{"compound": "rhombohedral Ga₂O₆BrCl", "space_group": "R3m", "method": "DFT (r2SCAN)", "hole conductivity effective mass (directional harmonic mean) [mₑ]": 2.740, "G_VRH [GPa]": 11.20, "Young's modulus (Voigt–Reuss–Hill average) [GPa]": 27.94, "C11 [GPa]": 46.69, "C12 [GPa]": 20.14}
{"compound": "VCrRh10", "space_group": "Imm2", "method": "hybrid DFT (HSE06)", "remark": "doubtful: it includes the strain energy of another functional's geometry", "formation enthalpy [eV/atom]": -0.07}
{"compound": "Mn3Pd3Pt2Ni2", "space_group": "P4mm", "method": "DFT (LDA)", "calculated VBM–CBM gap [eV]": 0.00}
{"compound": "cubic VGaBa₂O₆", "space_group": "Fm-3m", "method": "vdW-DF-C09", "atomic volume [Å3/atom]": 12.3}
{"compound": "trigonal Sb₇AlN₄P₄", "space_group": "P3m1", "method": "PET-OMat-S (machine-learned potential)", "formation enthalpy [eV/atom]": 0.26}
{"compound": "rhombohedral MoSbF₆", "space_group": "R-3", "method": "DFT (PBEsol)", "electron effective mass [mₑ]": 0.80}
{"compound": "tetragonal CrTi₂N₃", "space_group": "I4/mmm", "system": "biaxially strained by -1.5% in the (001) plane", "method": "PBEsol+DMFT", "largest lasting magnetic moment of any d shell in the paramagnetic regime [μB]": 1.605, "highest instantaneous on-site magnetic moment of the d electrons [μB]": 2.264}
{"compound": "inverse Heusler CoMn₂Ge", "system": "biaxially strained by -0.75% in the (001) plane", "method": "DFT (LDA)", "M_orb for the most magnetic atomic species [μB]": 0.013, "total energy per atom referenced to zero strain [meV atom⁻¹]": 0.668, "⟨σ∥⟩ (tension positive) [GPa]": -1.409}
{"compound": "tetragonal CuO₂", "space_group": "I4₁/amd", "method": "r2SCAN+rVV10", "remark": "doubtful: it includes the strain energy of another functional's geometry", "relative total energy (Cmcm phase taken as zero) [meV atom⁻¹]": -2.52}
{"compound": "tetragonal ZnIr₂Fe", "space_group": "P4/mmm", "method": "DFT (PBEsol)", "net magnetization [μ_B/atom]": 0.00}
{"compound": "HgCd4S5", "space_group": "I-4", "method": "PET-OMat-S+D3(BJ) (machine-learned potential)", "C44 [GPa]": 24.61, "polycrystalline Poisson's ratio ν (Hill average)": 0.370, "polycrystalline longitudinal sound velocity [km s⁻¹]": 3.870, "shear sound speed (polycrystalline) [km s⁻¹]": 1.758, "θD^el [K]": 200.8}
{"compound": "Mn2Fe5Ni", "space_group": "P4mm", "method": "MEAM (force field)", "G_VRH [GPa]": 65.94, "Young's modulus (Voigt–Reuss–Hill average) [GPa]": 174.0, "C11 [GPa]": 196.7, "C12 [GPa]": 147.5, "C13 [GPa]": 133.6, "C33 [GPa]": 223.5}
{"compound": "Ga6AlN3As4", "space_group": "Imm2", "system": "+2.25% shear strain between [010] and [001]", "method": "DFT (r2SCAN)", "total energy per atom referenced to zero strain [meV atom⁻¹]": 1.917, "shear stress τ [GPa]": 1.590}
{"compound": "α-tetrathiafulvalene (C₆H₄S₄)", "system": "external pressure of 1 GPa", "method": "rVV10", "atomic volume [Å3/atom]": 12.8, "experimental value": "C6H4S4 (P21/c) at ambient pressure: volume = 14.38 Å³/atom (290 K, diffraction)"}
{"compound": "MoZrW2C4", "space_group": "P2/m", "method": "PET-OMAD-S (machine-learned potential)", "lowest optical-branch frequency at the BZ center (negative for an imaginary mode) [1/cm]": -166.7}
{"compound": "monoclinic C₃₄H₂₂S₄", "space_group": "C2/m", "system": "external pressure of 1.5 GPa", "method": "rVV10", "hole conductivity effective mass (directional harmonic mean) [mₑ]": 0.936}